[r2SCAN] AlPd3PtIr3 [C2/c, monoclinic]: heat of formation = -0.15 eV atom⁻¹
[CHGNet 0.3.0 (machine-learned potential)] ZnMn2CrO6 [R3]: mean atomic volume = 10.5 Å3/atom
[MACE-MPA-0+D3(BJ) (machine-learned potential)] LuSbO4 [I4_1/amd, tetragonal]: heat of formation = -2.49 eV atom⁻¹
[PBEsol] TiAl2 [I41/amd], +3% biaxial strain in the (001) plane: density of electronic states g(E) within roughly 0.4 eV on either side of the Fermi level = 0.477 states/eV per atom, ΔE vs. the undeformed cell = 19.10 meV/atom, avg. in-plane stress (+ = tension) = 6.228 GPa
[r2SCAN] In2Al3AsP4 [R3m], -1.6% biaxial strain in the (0001) plane: directional harmonic mean hole mass ⟨1/mh*⟩⁻¹ = 0.298 mₑ, ΔE vs. the undeformed cell = 6.317 meV/atom, avg. in-plane stress (+ = tension) = -2.811 GPa
[HSE06+D3] C6H18BGaO [P2_1/c, monoclinic], at 2 GPa: theoretical smallest valence-to-conduction band gap at the same k-point = 7.188 eV, directional harmonic mean hole mass ⟨1/mh*⟩⁻¹ = 3.422 mₑ
[TPSSh] Hf4Y3LaO14 [R-3m, rhombohedral], -1.5% biaxial strain in the (0001) plane: theoretical smallest valence-to-conduction band gap at the same k-point = 4.600 eV
[PET-OMat-S (machine-learned potential)] copper thiochromite [P2/m, monoclinic]: mean atomic volume = 16.6 Å3/atom [experimental value: CuCr2S4 (Fd-3m): volume 16.88 Å³/atom (diffraction)]
[r2SCAN-L] NiMo2Nb [R-3m, rhombohedral] (remark: doubtful: it includes the strain energy of another functional's geometry): heat of formation = 0.30 eV atom⁻¹
[r2SCAN] BiSc3Se2 [Immm, orthorhombic]: density of electronic states g(E) within roughly 0.2 eV on either side of the Fermi level = 0.548 states/eV per atom
[r2SCAN] BiSnCaBaO6 [F-43m, cubic]: crystallographic density Dx = 6.660 g/cm³, mean NN distance = 2.245 Å, length of lattice vector a = 8.432 Å, ⟨dNN⟩ (Ca site, 12-fold coordination) = 2.982 Å
[r2SCAN] MnHgNa2Cl6 [R3, rhombohedral], spins ferromagnetic: largest single-site spin moment (m_max) = 4.512 Bohr magnetons
[BEEF-vdW] PbTi4SiN2 [P-6m2, hexagonal]: heat of formation = -0.96 eV atom⁻¹
[PET-OMat-S (machine-learned potential)] Ni6Hf2B [Fm-3m, cubic] (remark: without LO-TO splitting): highest optical phonon frequency at Γ = 581 cm^-1
[r2SCAN+rVV10] PdPtRhNb [P4mm, tetragonal]: density of electronic states g(E) within roughly 0.4 eV on either side of the Fermi level = 0.829 states/eV per atom
[r2SCAN] Ce2N2Cl5 [Cmmm]: heat of formation = -1.15 eV atom⁻¹
[optB86b-vdW] dinickel silicide [P6_3/mmc, hexagonal], on the lattice of Pd2Si: density of electronic states g(E) within roughly 0.2 eV on either side of the Fermi level = 0.777 states/eV per atom, largest single-site spin moment (m_max) = 0.000 Bohr magnetons
[PBEsol] Ag2O3 [Fdd2], +2.25% shear strain between [010] and [001]: theoretical smallest valence-to-conduction band gap at the same k-point = 0.602 eV
[PBEsol] Zn6NPBi2 [Fm-3m]: mean atomic volume = 17.9 Å3/atom
[r2SCAN] Mg6CuGa [Amm2]: longest Ga bond length in the first coordination shell = 3.118 Å
[r2SCAN] Co2BeSi [P4/mmm, tetragonal] (remark: without LO-TO splitting): highest optical phonon frequency at Γ = 526 cm^-1
[r2SCAN] Y3PdAg2 [P4/mmm]: theoretical band-gap energy = 0.00 eV
[PBEsol] Ir2FeHf3 [P4/mmm, tetragonal]: magnetic moment = 0.13 Bohr magnetons per atom
[vdW-DF3-opt1] Al6RhIrNb4 [P-3m1, trigonal]: density of electronic states g(E) within roughly 0.4 eV on either side of the Fermi level = 0.560 states/eV per atom